Computed values

Within HSE12s, Ba1 Si1 Zn1 (P6_3/mmc) is found to have a theoretical energy band gap of 0.00 eV. Within HSE06, As1 In2 O8 Ta1 (Cmmm) (cell parameters taken from Ga2TaAsO8) is found to have a theoretical energy band gap of 3.56 eV. B4 Ta1 Zr1 (P6/mmm) (superlattice period 2 + 2) was studied in HSE06, where its theoretical energy band gap equals 0.00 eV. Ge1 In1 Te2 (R-3m) (+1% axial strain along [1-100] at fixed cross-section) was studied in r2SCAN+SOC, where its theoretical energy band gap equals 0.00 eV. Mg1 O6 Si2 Zn1 (I222) was studied in HSE12s, where its theoretical energy band gap equals 6.23 eV. Within PBEsol+SOC, Al1 Ga4 N6 Y1 (P3m1) is found to have a theoretical energy band gap of 1.95 eV. In the lab, unstrained O3 Pb1 Sn1 (Fd-3m) shows a band gap of 2.8 eV (powder, UV-vis diffuse reflectance). O3 Pb1 Sn1 (R-3) (cell parameters taken from CdSnO3) was studied in HSE06, where its theoretical energy band gap equals 2.98 eV. Al2 As3 Ga2 P1 (Pmm2) was studied in optB88-vdW, where its theoretical energy band gap equals 1.00 eV. Mg1 Se2 Sn3 Te2 (R3m) (cell parameters taken from Pb3MgSe2Te2) was studied in HSE06, where its theoretical energy band gap equals 0.35 eV. InAl4As2Sb3 (Cm) (-1% uniaxial strain along [010]) was studied in optB88-vdW, where its theoretical energy band gap equals 0.89 eV. Within HSE06, Ge1 O3 Zn1 (Amm2) is found to have a theoretical energy band gap of 3.29 eV. In experiments on unstrained Li1 O1 (P63/mmc), the optical gap is 3.0 eV (powder, 295 K, UV/Vis diffuse reflectance). Within HSE06, Li1 O1 (P-62m) (uniaxially strained by +3% along [1-100]) is found to have a theoretical energy band gap of 4.12 eV. Within DD-r2SCANH, Ca1 O3 (Aea2) is found to have a theoretical energy band gap of 6.66 eV. Within r2SCAN+SOC, Ta1 W1 (Cmm2) is found to have a theoretical energy band gap of 0.00 eV. Within RS-DDH, Au2 Ba4 O1 S7 Sr1 (Cm) (ε_biax = +1.5% in the (100) plane) is found to have a theoretical energy band gap of 1.41 eV. Cs2AuBr (R-3m) was studied in vdW-DF2, where its theoretical energy band gap equals 2.73 eV.